At the PBE+D3(BJ) level, MoSSe (space group P$\bar{6}$m2) (+0.8% equibiaxial strain in (0001)) (remark: without LO-TO splitting) shows a maximum zone-center phonon frequency (no LO-TO splitting) of 451 cm⁻¹. Measurements on MoSSe (Janus 2H-type monolayer, P3m1) find a highest zone-centre phonon of 441 cm⁻¹ (monolayer, 298 K, Raman).
According to DFT (PBEsol), Hg$_{4}$SSe$_{2}$Te (space group P3m1) (at the lattice parameters of Cd$_{4}$SSe$_{2}$Te) (remark: without LO-TO splitting) has a maximum zone-center phonon frequency (no LO-TO splitting) of 255 cm⁻¹.
At the SevenNet-0 (machine-learned potential) level, CuInF4 (space group Cmmm) (remark: without LO-TO splitting) shows a maximum zone-center phonon frequency (no LO-TO splitting) of 403 cm⁻¹.
At the r2SCAN meta-GGA level, YGaP$_{2}$ (space group P$\bar{4}$m2) (remark: without LO-TO splitting) shows a maximum zone-center phonon frequency (no LO-TO splitting) of 341 cm⁻¹.
According to SevenNet-0 (machine-learned potential), K$_{3}$NaW$_{2}$O$_{6}$ (space group P$\bar{3}$) (remark: without LO-TO splitting) has a maximum zone-center phonon frequency (no LO-TO splitting) of 824 cm⁻¹.
According to DFT (PBEsol), KAuS (space group Cmcm) (uniaxial [001] strain of -2.4%, laterally clamped) (remark: without LO-TO splitting) has a maximum zone-center phonon frequency (no LO-TO splitting) of 334 cm⁻¹.
According to Tersoff (force field), zinc-blende Si$_{0.5}$Ge$_{0.5}$ (-1% equibiaxial strain in (001)) (remark: without LO-TO splitting) has a maximum zone-center phonon frequency (no LO-TO splitting) of 456 cm⁻¹. Experimentally, Si0.5Ge0.5 (diamond-type random alloy, Fd-3m) has a highest zone-centre phonon of 490 cm⁻¹ (film, 300 K, Raman scattering).
At the MACE-MPA-0 (machine-learned potential) level, Fe$_{2}$Co$_{3}$Ni (space group P3m1) (remark: without LO-TO splitting) shows a maximum zone-center phonon frequency (no LO-TO splitting) of 239 cm⁻¹.
At the SevenNet-0 (machine-learned potential) level, CoNi$_{3}$Pt$_{8}$ (space group Pm$\bar{3}$m) (remark: without LO-TO splitting) shows a maximum zone-center phonon frequency (no LO-TO splitting) of 248 cm⁻¹.
At the MACE-MPA-0 (machine-learned potential) level, KScCo$_{2}$O$_{6}$ (space group P4/mmm) (remark: without LO-TO splitting) shows a maximum zone-center phonon frequency (no LO-TO splitting) of 614 cm⁻¹.
At the DFT (PBEsol) level, ordered Sc$_{0.75}$In$_{0.25}$N (space group Pmmm) (remark: without LO-TO splitting) shows a maximum zone-center phonon frequency (no LO-TO splitting) of 595 cm⁻¹.
According to r2SCAN meta-GGA, K$_{2}$GeAs$_{2}$ (space group Ibam) (remark: without LO-TO splitting) has a maximum zone-center phonon frequency (no LO-TO splitting) of 272 cm⁻¹.
According to PET-MAD-S 1.6 (machine-learned potential), a freestanding sheet of WSSe (strained -1.6% along both in-plane axes) (remark: without LO-TO splitting) has a maximum zone-center phonon frequency (no LO-TO splitting) of 406 cm⁻¹.
According to MACE-MPA-0 (machine-learned potential), Zn3CTe (space group Pmmm) (remark: without LO-TO splitting) has a maximum zone-center phonon frequency (no LO-TO splitting) of 516 cm⁻¹.
According to DFT (PBE), ordered W$_{0.5}$Mo$_{0.5}$O$_{3}$ (space group P4mm) (remark: without LO-TO splitting) has a maximum zone-center phonon frequency (no LO-TO splitting) of 989 cm⁻¹.
At the DFT (PBEsol) level, CuAu-type NaBi (remark: without LO-TO splitting) shows a maximum zone-center phonon frequency (no LO-TO splitting) of 168 cm⁻¹.
At the SevenNet-0 (machine-learned potential) level, In2AlGaSe6 (space group P-6m2) (remark: without LO-TO splitting) shows a maximum zone-center phonon frequency (no LO-TO splitting) of 323 cm⁻¹.
At the PET-OMAD-S+D3(BJ) (machine-learned potential) level, a freestanding sheet of ordered Mg$_{0.5}$Cd$_{0.5}$Cl$_{2}$ (+4% in-plane uniaxial strain perpendicular to the shortest lattice vector, other dimensions fixed) (remark: without LO-TO splitting) shows a maximum zone-center phonon frequency (no LO-TO splitting) of 319 cm⁻¹.
At the DFT (PBE) level, WPt$_{3}$ (space group I4/mmm) (-2.25% equibiaxial strain in (001)) (remark: without LO-TO splitting) shows a maximum zone-center phonon frequency (no LO-TO splitting) of 199 cm⁻¹.
According to MACE-MPA-0 (machine-learned potential), RbSe4I (space group F-43m) (remark: without LO-TO splitting) has a maximum zone-center phonon frequency (no LO-TO splitting) of 245 cm⁻¹.
At the PET-OMAD-S (machine-learned potential) level, TaB$_{2}$ (tantalum diboride) (space group P6/mmm) (at the lattice parameters of VB$_{2}$) (remark: without LO-TO splitting) shows a maximum zone-center phonon frequency (no LO-TO splitting) of 965 cm⁻¹.
At the DFT (PBEsol) level, Ti2MoAl (space group Fm-3m) (remark: without LO-TO splitting) shows a maximum zone-center phonon frequency (no LO-TO splitting) of 340 cm⁻¹.
According to DFT (PBEsol), a freestanding sheet of LiBr (lithium bromide) (strained +0.8% along both in-plane axes) (remark: without LO-TO splitting) has a maximum zone-center phonon frequency (no LO-TO splitting) of 327 cm⁻¹.
According to PET-OMat-S (machine-learned potential), La$_{2}$MnAlO$_{6}$ (space group P4/mmm) (remark: without LO-TO splitting) has a maximum zone-center phonon frequency (no LO-TO splitting) of 679 cm⁻¹.